| compound | symmetry | system | functional | remark | result | experimental value |
|---|---|---|---|---|---|---|
| TiSnSe4 | - | sheet, +1.6% biaxial strain in its plane | PBE | - | work function 5.81 eV | - |
| Sb8Te3Se9 | Pm | -0.5% [010] uniaxial strain | PET-OMat-S+D3(BJ) (machine-learned potential) | - | volume 27.8 Å^3/atom | - |
| GeBi2Te4 | - | sheet | HSE06@PBE | doubtful | IP 5.34 eV | - |
| iron zinc oxide (FeZnO2) | P-6m2 | - | r2SCAN | not the ground state | magnetic moment per atom 1.01 μ_B/atom | - |
| lithium bismuth tungsten oxide (LiBiWO6) | Imma | - | PBEsol | - | volume 15.9 Å^3/atom | - |
| HfNb7C2N6 | Pmm2 | - | r2SCAN | - | length of lattice vector a 4.411 Å; b lattice parameter 4.418 Å; c 9.018 Å; theoretical density 8.853 g cm⁻³; average nearest-neighbor distance 2.207 Å; d_min(Nb–first shell) 2.193 Å | - |
| WS2 | - | sheet, +1.5% biaxial strain in its plane | PET-MAD-S 1.6 (machine-learned potential) | - | lowest optical-branch frequency at the BZ center (negative for an imaginary mode) 256.0 cm⁻¹ | - |
| SnGe3Te4 | Cm | -1.2% biaxial strain in the (001) plane | PBEsol | - | volume 27.1 Å^3/atom | - |
| HfSeTe | P-6m2 | - | PBEsol | - | density of electronic states g(E) within roughly 0.2 eV on either side of the Fermi level 0.352 states/eV per atom | - |
| TiSeTe | P3m1 | - | LDA | - | density of electronic states g(E) within roughly 0.2 eV on either side of the Fermi level 0.432 states/eV per atom; mean carrier speed at the Fermi energy 3.815 10⁵ m/s | - |
| ZrSiO4 (zirconium orthosilicate) | Cmmm | - | LDA | - | formation energy -3.29 eV atom⁻¹ | ZrSiO4 (zircon, I41/amd): formation enthalpy = -2033.4 kJ/mol, or -3.5125 eV/atom (298 K) |
| HfSiO4 (hafnium orthosilicate) | C2 | - | MACE-MPA-0 (machine-learned potential) | - | volume 19.4 Å^3/atom | HfSiO4 (I41/amd): volume = 10.73 Å³/atom (diffraction) |